Simulation summary

Al<sub>4</sub>(P<sub>2</sub>S<sub>6</sub>)<sub>3</sub> in No. 5 by r²SCAN+rVV10 → calculated bandgap energy 2.55 eV
ordered CuGaTe<sub>1.5</sub>S<sub>0.5</sub> in No. 5 by DD-RSH-CAM with spin-orbit coupling → calculated bandgap energy 1.58 eV
alumotantite (aluminium tantalate) by r²SCANh → calculated bandgap energy 4.80 eV
Mn<sub>4</sub>Nb<sub>2</sub>O<sub>9</sub> in No. 165 by r2SCAN meta-GGA → calculated bandgap energy 1.98 eV
ordered Ba<sub>0.5</sub>Sr<sub>0.5</sub>O in No. 166 by vdW-DF3-opt2 → calculated bandgap energy 2.58 eV
Cu2GeTe2S in Imm2 by r²SCAN+rVV10 → calculated bandgap energy 0.00 eV
Ag<sub>2</sub>HgSnSe<sub>2</sub>S<sub>2</sub> in No. 5 by HSE06 hybrid DFT → calculated bandgap energy 0.85 eV
Sr2SbCl in I41/amd by HSE06 hybrid DFT → calculated bandgap energy 1.50 eV
SiTeS in No. 14 by HSE06+D3 → calculated bandgap energy 2.50 eV
CsLaS2 in R-3m by HSE06 hybrid DFT → calculated bandgap energy 3.35 eV
SrZn<sub>2</sub>O<sub>3</sub> in No. 71 by r2SCAN meta-GGA → calculated bandgap energy 1.87 eV
Ba<sub>2</sub>La<sub>2</sub>O<sub>5</sub> in No. 64 by HSE06 hybrid DFT → calculated bandgap energy 4.63 eV
Mn<sub>5</sub>Co<sub>6</sub>Si in No. 71 by r2SCAN meta-GGA → calculated bandgap energy 0.00 eV
RbSb<sub>5</sub>S<sub>8</sub> in No. 8 by an optimally tuned hybrid with spin-orbit coupling → calculated bandgap energy 1.47 eV
Lu<sub>3</sub>Ga<sub>5</sub>O<sub>12</sub> garnet by HSE06 hybrid DFT → calculated bandgap energy 5.21 eV [lab value: optical gap 5.53 eV (295 K, absorption onset)]
olivine-type calcium orthogermanate by HSE06 hybrid DFT → calculated bandgap energy 5.48 eV
La<sub>2</sub>SbS<sub>5</sub> in No. 55 by HSE06 hybrid DFT → calculated bandgap energy 0.51 eV
Mg<sub>2</sub>B in No. 164 by r2SCAN meta-GGA → calculated bandgap energy 0.00 eV
ordered Mg<sub>0.75</sub>Cd<sub>0.25</sub>S in No. 215 by HSE06 hybrid DFT → calculated bandgap energy 3.79 eV
AgMgGaTe<sub>3</sub> in No. 9 by HSE06 hybrid DFT → calculated bandgap energy 1.57 eV
LiGe2VO6 in P21/c by HSE06 hybrid DFT → calculated bandgap energy 3.32 eV
BaMnTeO6 in P-31c by HSE06 hybrid DFT → calculated bandgap energy 4.29 eV
CdZnSe2 in P-4m2 by r²SCAN+rVV10 → calculated bandgap energy 1.30 eV [lab value: CdZnSe2 (alloy, F-43m): band gap 2.1 eV (experimental value quoted from Adachi's 2009 compilation)]
epsilon-indium(III) sulfide, start: r²SCAN by GW (G0W0 from r²SCAN) → calculated bandgap energy 1.54 eV [lab value: In2S3 (beta, tetragonal, I41/amd): band gap 2.0 eV (single crystal, optical absorption)]